DFT-PBEsol predicts that vacancy-ordered double perovskite cesium tin(IV) chloride (space group Fm-3m) (+2% biaxial strain in the (001) plane) (remark: without LO-TO splitting) has a maximum zone-center phonon frequency (no LO-TO splitting) of 285 cm^-1. Experimentally, unstrained Cs2SnCl6 (vacancy-ordered double perovskite, Fm-3m) has a highest zone-centre phonon of 308 cm⁻¹ (powder, Raman spectroscopy). TPSS predicts that a two-dimensional structure of GeSb2Se2Te2 (-1.5% biaxial strain in its plane) (remark: doubtful) has an E_vac − E_VBM of 5.57 eV.